Computed values

Within PBEsol, SrCaF₄ in I4₁/amd (remark: without LO-TO splitting) is found to have a highest-frequency Γ mode without LO–TO splitting of 370 cm^-1.
Within PBEsol, Sr₄ZnAu in P4/mmm is found to have a minimum optical phonon frequency ω_min at the Γ point (imaginary modes negative) of 28.51 cm^-1.
LaAuGe₂ in R3̄m was studied in r2SCAN (remark: doubtful), where its unscreened plasma energy averaged over polarisation directions equals 3.128 eV, its ωp (basal plane) equals 3.296 eV and its free-carrier plasma energy in the c direction equals 2.762 eV.
Within TPSS, Zn₂PbO₄ in Cmmm is found to have a calculated energy band gap of 0.00 eV.
Within EAM (force field), Ti3Cu4 in I4/mmm (+1% uniaxial strain along [001]) (remark: doubtful: it relaxed to a cell whose proportions differ from the given one's by over 8%) is found to have a mean atomic volume of 14.5 A^3/atom. Measurements on unstrained Ti3Cu4 (I4/mmm) find a volume of 13.86 Å³/atom (diffraction).
Within evGW0@PBEsol, Ca2Nb2O7 in C2/m is found to have a calculated energy band gap of 6.78 eV. Measurements on Ca2Nb2O7 (phase not stated) find a band gap of 4.3 eV (powder).
Within HSE06, InAlP₂ in P4̄m2 (biaxial ε∥ = +1.5%, (100) plane) is found to have a calculated Eg^dir of 2.031 eV. As measured, In0.5Al0.5P (zincblende random alloy, F-43m) has a smallest direct gap of 2.6 eV (film, low-temperature optical absorption).
In3GaAlAs5 in Imm2 was studied in r2SCAN, where its mean atomic volume equals 26.1 A^3/atom.
Within r2SCAN, AuHg2GaS4 in I-42m is found to have a mean atomic volume of 23.5 A^3/atom.
Within PBEsol, Zr₃TaC₂N₂ in R3̄m (biaxial ε∥ = +1.5%, (0001) plane) (remark: without LO-TO splitting) is found to have a highest-frequency Γ mode without LO–TO splitting of 646 cm^-1.
Within BEEF-vdW, TaNbMn2 in P4/mmm is found to have an E_form of -0.22 eV per atom.
Within WC, Zr₄TiGa in P4/mmm is found to have a DOS within ~0.2 eV of EF of 1.173 states/eV per atom.
Within PET-OMat-S+D3(BJ) (machine-learned potential), yttrium orthoniobate (YNbO₄) in C2/m (remark: without LO-TO splitting) is found to have a highest-frequency Γ mode without LO–TO splitting of 838 cm^-1. As measured, YNbO4 (M fergusonite (monoclinic), C2/c) has a highest zone-centre phonon of 832 cm⁻¹ (Raman-active modes only, Raman spectroscopy).
Within HSE06, magnesium carbodiimide (MgCN₂) in R3̄m is found to have a mean atomic volume of 10.9 A^3/atom.
Within PBEsol, RhPt₅ in Cmmm (biaxial ε∥ = -1.5%, (010) plane) is found to have a mean atomic volume of 14.6 A^3/atom.
Au₃Ag₂ in Immm was studied in SevenNet-0 (machine-learned potential), where its minimum optical phonon frequency ω_min at the Γ point (imaginary modes negative) equals 36.23 cm^-1.
Within PET-OMAD-S (machine-learned potential), ZnGa₃N₄ in P4̄3m is found to have an E_form of -0.31 eV per atom.
Within PBEsol, Cr₃Pd₂ in Fmmm is found to have an a-axis lattice constant of 3.903 Å, a b-axis length of 3.905 Å, a c lattice constant of 16.57 Å, a density of 9.697 g/cm³, an average nearest-neighbour interatomic distance of 2.482 Å and an average distance between Cr and its 8 nearest neighbours of 2.467 Å.
Hf₂Zr₃Ga in P4/mmm was studied in PBEsol, where its minimum optical phonon frequency ω_min at the Γ point (imaginary modes negative) equals 57.85 cm^-1, its phonon-limited in-plane resistivity ρab at 300 K equals 43.24 μΩ·cm, its e-ph resistivity at 300 K (I ∥ c) equals 74.08 μΩ·cm, its electron-phonon coupling strength λ equals 0.836 and its electron mean free path (EMFP) at 300 K equals 2.380 nm.
ZrCo₄Cu in F4̄3m was studied in r2SCAN (remark: doubtful), where its E_form equals -0.13 eV per atom.
SrCaMn₄P₄ in Cmmm was studied in MACE-MPA-0 (machine-learned potential) (remark: doubtful: it relaxed to a cell whose proportions differ from the given one's by over 8%), where its E_form equals -0.82 eV per atom.
Rh₂CuSn in Fm3̄m (in the Rh₂CuGe lattice) was studied in r2SCAN (remark: without LO-TO splitting), where its highest-frequency Γ mode without LO–TO splitting equals 265 cm^-1.
TaIrSi₂ in Pmc2₁ was studied in PBEsol, where its θD^el equals 312.7 K.
Within MS1, half-Heusler LiMgP in F-43m is found to have a mean atomic volume of 17.7 A^3/atom.
Within SevenNet-0 (machine-learned potential), Rb₂Ca₂SbBi in P4mm (+3% uniaxial deformation along [100]) is found to have a strain energy of 2.072 meV atom⁻¹ and a longitudinal stress in uniaxial tension (+) or compression (−) of 0.525 GPa.
eta-AuSn₄ in Ccce (biaxial ε∥ = +1.6%, (001) plane) was studied in PBEsol, where its minimum optical phonon frequency ω_min at the Γ point (imaginary modes negative) equals 31.80 cm^-1.
TiMoPtAl₅ in Pmm2 was studied in HSE06, where its DOS within ~0.2 eV of EF equals 0.432 states/eV per atom.
Within r2SCAN+D3(BJ), La3H2FCl6 in Cm is found to have a calculated energy band gap of 4.61 eV.
Ag₆N₂O₆SeS in R3 was studied in PBEsol, where its E_form equals -0.20 eV per atom.
Within N12, CsRbPdCl₄ in Pmmm (remark: doubtful) is found to have a hole effective mass mh* harmonically averaged over directions of 5.361 m_0.
Rb₂Zn₂OSe₂ in C2/m (uniaxial strain ∥ [100]: +2%, transverse dimensions constant) was studied in TASK, where its calculated Eg^dir equals 3.731 eV.
Within HSE06, AgCuSc2Se4 in I-42m is found to have a calculated Eg^dir of 2.396 eV and a hole effective mass mh* harmonically averaged over directions of 1.216 m_0.